First-principles data

SCAN+rVV10 run on beta-cristobalite SiO2 (I-42d, #122), +2.4% biaxial strain parallel to (100) finished: cell volume per atom = 15.5 Å3/atom [experimental value: unstrained SiO2 (P3221): volume = 12.58 Å³/atom (298 K, diffraction)]
r2SCAN run on AlZnMg2 (Pm, #6) finished: cell volume per atom = 18.5 Å3/atom
r²SCAN+rVV10 run on Ga2SeTe2 (R-3m, #166) (remark: doubtful: it relaxed to a cell whose proportions differ from the given one's by over 8%) finished: cell volume per atom = 25.5 Å3/atom
AM05 run on Li2Au2La (I4/mmm, #139), +0.8% biaxial strain parallel to (001) finished: cell volume per atom = 20.6 Å3/atom
PBEsol run on CaTlSbBr6 (P312, #149) finished: cell volume per atom = 35.9 Å3/atom
r2SCAN run on CrCoPr2O6 (R-3, #148) (remark: doubtful: the cell isn't fully relaxed) finished: cell volume per atom = 11.4 Å3/atom
PET-OMat-S (machine-learned potential) run on Mn4V3Si (R-3m, #166), +1% [1-100] uniaxial strain finished: cell volume per atom = 11.7 Å3/atom
PBEsol run on YTaN2 (P3m1), P3m1 order with 38% unlike pairs finished: cell volume per atom = 11.9 Å3/atom